Simulation summary

Task: estimate the PET-OMAD-S+D3(BJ) (machine-learned potential) result for trigonal C2 Si1 Ti1 (space group No. 156) ((0001) plane strained biaxially by +2.4%).
Answer: average volume per atom 12 Å³ per atom

Q: What does MACE-MPA-0 (machine-learned potential) give for tetragonal Br1 P1 Ta4 (space group No. 99)?
A: The average volume per atom is 20 Å³ per atom.

Q: What does MACE-MPA-0 (machine-learned potential) give for calcite-type chromium orthoborate?
A: The average volume per atom is 9 Å³ per atom.
When it is measured, the volume is 8.59 Å³/atom (diffraction).

Task: estimate the LDA result for rhombohedral Mn2 O1 S1 (space group No. 166) (ferromagnetic).
Answer: average volume per atom 12 Å³ per atom